First-principles data

Crystal & Space group & Case & Theory & Remark & Result & measured \\
\hline
Fe3CoNi8 intermetallic & Pmmm & substitutional Al impurity at the Ni site (Al_Ni) (site 2 of 5), 12.5% Al & vdW-DF-cx & doubtful & total spin moment per cell 13.27 Bohr magnetons & - \\
CoAg intermetallic & P4/nmm & - & DFT-PBEsol & - & unit-cell edge length a 2.721 Å; lattice parameter c 7.374 Å; density 10.14 g cm⁻³; average nearest-neighbor distance 2.531 Å; minimum interatomic distance 2.340 Å & - \\
B20 MnSi(001) & P213 & 9.1 Å film & DFT-PBE & - & specific surface energy 2.04 J/m2 & - \\
Mo3VS8 (molybdenum vanadium sulfide) & Imm2 & substitutional W impurity at the Mo site (W_Mo) (site 2 of 2), 1 in 6 & PBE+D3(BJ) & - & substitution energy E_sub 0.14 eV & - \\
α-quartz SiO2 & P3221 & (0001) surface, 9.1 Å film & DFT-HSE06 & - & valence band maximum below the vacuum level 9.57 eV & SiO2 (amorphous): ionisation energy 9.4 eV \\
Na2ZnGeO4 & C2/m & (010) surface, 4.5 Å film & HSE06@PBE & - & EA 2.99 eV & - \\
BiSbSe3 & R3m & two-dimensional structure, 2 layers & r2SCAN+D3(BJ) & - & cleaving energy 0.32 J/m2 & - \\
TaPO5(100) & P4/nmm & 16.2 Å film & vdW-DF-cx & - & EA 4.95 eV & - \\
tetragonal TlInSe2 & I4/mcm & (101) surface, 10.4 Å film & HSE06@PBE & - & calculated energy gap 1.84 eV & bulk TlInSe2 (I4/mcm): band gap 1.22 eV (single crystal, 300 K, indirect) \\
BaBi2O4 (barium bismuth oxide) & - & two-dimensional structure & SevenNet-l3i5 (machine-learned potential) & - & E_form -1.70 eV/atom & - \\
β-GaSe & P63/mmc & - & DFT (LDA) & - & calculated energy gap 0.82 eV & band gap 2.0 eV \\
LaPd2Ge2 (lanthanum palladium germanide) & I4/mmm & (100) surface plane, 4.3 Å film & DFT-r2SCAN & - & density of states within about 0.2 eV of the Fermi energy 0.684 states/eV per atom & - \\